DFT results

MACE-MPA-0 (machine-learned potential) predicts that Cr1 Cu1 Te4 Ti1 (space group Ima2, No. 46) (remark: doubtful) has a lowest optical phonon frequency at Γ (imaginary shown as negative) of 25.66 1/cm.

GGA-PBE predicts that Al4 As1 P2 Sb1 (space group Cm, No. 8) (uniaxially strained by +1.5% along [010]) has a lattice parameter a of 13.46 Å, a length of lattice vector b of 4.119 Å, a unit-cell edge length c of 6.993 Å, a density of 3.193 g/cm^3, a mean nearest-neighbor separation of 2.438 Å and a min. Sb–1NN distance of 2.610 Å.

GGA-PBE predicts that melilite-type Ca2CoSi2O7 (ferromagnetic order) has a largest local spin magnetic moment μ_spin of 2.385 μ_B. Experimentally, Ca2CoSi2O7 (melilite (averaged tetragonal structure), P-421m) has an ordered moment of 3.1 μB (single crystal, for Co, 2 K, single-crystal neutron diffraction).

GGA-PBE gives rhombohedral NaNbO3 (space group R3c, No. 161) a density of 4.420 g/cm^3, a mean nearest-neighbor separation of 2.001 Å, a lattice parameter a of 5.541 Å, a unit-cell edge length c of 13.90 Å and a mean bond length between the Na site and its 6 nearest neighbours of 2.495 Å. When it is measured, a = 5.486, c = 13.73 Å (84 K, diffraction). When NaNbO3 (orthorhombic, Pbcm) is measured, the density is 4.55 g/cm³.

r2SCAN+rVV10 predicts that ordered Ge0.75Si0.25O2 (space group Pmm2, No. 25) has a formation energy from the elements of -2.18 eV per atom.

r²SCAN predicts that As1 In4 P1 Sb2 (space group P3m1, No. 156) (-2.25% (0001) biaxial strain) has a mean atomic volume of 30.1 Å^3/atom.

r²SCAN gives Au2PdInSn4 (space group P2/m) (-0.75% biaxial strain in the (001) plane) a DOS within ~0.2 eV of EF of 0.398 states/eV per atom, a strain energy of 0.539 meV/atom and a mean biaxial stress (tension positive) of -0.550 GPa.

LDA predicts that Co1 H6 In1 V2 (space group Amm2, No. 38) has a DOS within ~0.2 eV of EF of 0.451 states/eV per atom.

HSE06@PBE gives ordered Hf0.5Zr0.5O2 (space group P-4m2, No. 115) (+3% (001) biaxial strain) a computed energy gap of 5.68 eV.

GGA-PBEsol predicts that wurtzite CdTe has a bulk modulus B of 42 GPa. As measured, CdTe (cubic, F-43m) has a bulk modulus of 42.4 GPa (298 K).

r²SCAN predicts that Al1 Cu1 Pt1 (space group P3m1, No. 156) (pressure: 9 GPa) has a DOS within ~0.2 eV of EF of 0.420 states/eV per atom and an average electron speed at the Fermi level of 7.396 10⁵ m/s.

PBE+D3(BJ) gives Re1 Se4 Zr1 (space group P-6m2, No. 187) (uniaxially strained by +0.8% along [11-20]) a DOS within ~0.2 eV of EF of 0.611 states/eV per atom, a strain energy of -0.034 meV/atom and an axial stress under uniaxial loading (tensile positive) of 0.212 GPa.

r²SCAN gives Sc1 Te1 (space group P6_3/mmc, No. 194) a mean atomic volume of 25.5 Å^3/atom. In the lab, it shows a volume of 24.71 Å³/atom (293 K, diffraction).

MACE-MPA-0 (machine-learned potential) gives Cr1 Fe4 (space group C2/m, No. 12) a formation energy from the elements of 0.03 eV per atom.

HSE predicts that Hf1 O3 Pb1 (space group R3m, No. 160) (+1% (0001) biaxial strain) has a computed energy gap of 4.09 eV. As measured, unstrained Hf1 O3 Pb1 (perovskite, Pbam) has a band gap of 3.4 eV (optical measurement).

TPSS gives CaF2-type NiSi2 (uniaxially strained by -2.4% along [001]) a DOS within ~0.2 eV of EF of 0.301 states/eV per atom, an average electron speed at the Fermi level of 6.471 10⁵ m/s, a strain energy of 1.564 meV/atom and an axial stress under uniaxial loading (tensile positive) of -1.611 GPa.

PW91 predicts that Sc3In2N5 (space group I4/mmm) has a formation energy from the elements of -1.25 eV per atom.

GGA-PBE gives monoclinic Li2ZrO3 (space group C2/c, No. 15) (+1% (001) biaxial strain) a maximum distance from Li to its first-shell neighbors of 2.474 Å and a perpendicular strain ε⊥ along the (001) normal of -0.413 %.

MACE-MPA-0 (machine-learned potential) gives C1 Ge2 Si1 (space group P3m1, No. 156) (remark: doubtful: it includes the strain energy of another functional's geometry) a formation energy from the elements of 0.54 eV per atom.

GGA-PBE gives ilmenite NaSbO3 a computed energy gap of 2.64 eV. Experimentally, NaSbO3 (R-3) has a band gap of 3.6 eV (ilmenite).

rSCAN predicts that Fe1 Sb1 (space group Cmcm, No. 63) (+1% (001) biaxial strain) has a total magnetic moment per atom of 0.00 Bohr magnetons per atom.

GGA-PBE predicts that In1 Na1 O8 W2 (space group I-4, No. 82) has a formation energy from the elements of -1.97 eV per atom.

HSE gives Zn4S2SeTe (space group P3m1) a computed energy gap of 1.28 eV.

GGA-PBEsol predicts that Hf1 O6 Ru1 Sr2 (space group I4/m, No. 87) has a mean atomic volume of 12.7 Å^3/atom.